| Crystal | Space group | System | expt. | Theory | Remark | Result |
|---|---|---|---|---|---|---|
| Cu2Si | Immm | - | - | DFT (PBEsol) | - | bulk modulus 154 GPa |
| hexagonal iron monogermanide | - | -1.2% [1-100] uniaxial strain | unstrained FeGe (hexagonal kagome (CoSn type), P6/mmm): band gap 0 eV (metallic, no gap) | HSE06 hybrid DFT | - | computed band gap 0.0 eV |
| Nb₅In intermetallic | P4/mmm, tetragonal | - | - | PET-MAD-S 1.6 (machine-learned potential) | - | lowest optical phonon at the zone centre (negative if imaginary) 66.90 cm⁻¹ |
| LiO | P42/mnm | - | LiO (P63/mmc): volume 8.47 Å³/atom (diffraction) | TM | - | volume 10 Å³ per atom |
| Au2 O1 S3 Y2 | Pm, monoclinic | - | - | OFR2 | doubtful: it includes the strain energy of another functional's geometry | energy of mixing from YAuO2 and YAuS2 in the R-3m structure 66.15 meV/atom |
| Pt2CuGa | Fm-3m | - | - | r2SCAN meta-GGA | - | formation energy -0.5 eV per atom |
| PdSn₂ intermetallic | Fm-3m, cubic | +3% [001] uniaxial strain | unstrained PdSn2 (I41/acd): volume 21.37 Å³/atom (diffraction) | DFT (PBEsol) | - | volume 22 Å³ per atom |
| TaPt intermetallic | P4/nmm, tetragonal | - | - | HSE12s | - | volume 17 Å³ per atom |
| lithium niobite | P6₃/mmc, hexagonal | - | volume 9.66 Å³/atom (diffraction) | DFT-LDA | - | volume 9 Å³ per atom |
| Sc₂BiS₄ (scandium bismuth sulfide) | C2/m, monoclinic | - | - | DFT (PBEsol) | - | density of states within about 0.2 eV of the Fermi level 0.266 states/eV per atom |
| Zr₂TiAg intermetallic | P4/mmm, tetragonal | - | - | HSE06 hybrid DFT | - | lowest optical phonon at the zone centre (negative if imaginary) 102.0 cm⁻¹ |
| hexagonal close-packed aluminium | - | +0.8% [0001] uniaxial strain | - | EAM (force field) | - | lowest optical phonon at the zone centre (negative if imaginary) 129.3 cm⁻¹ |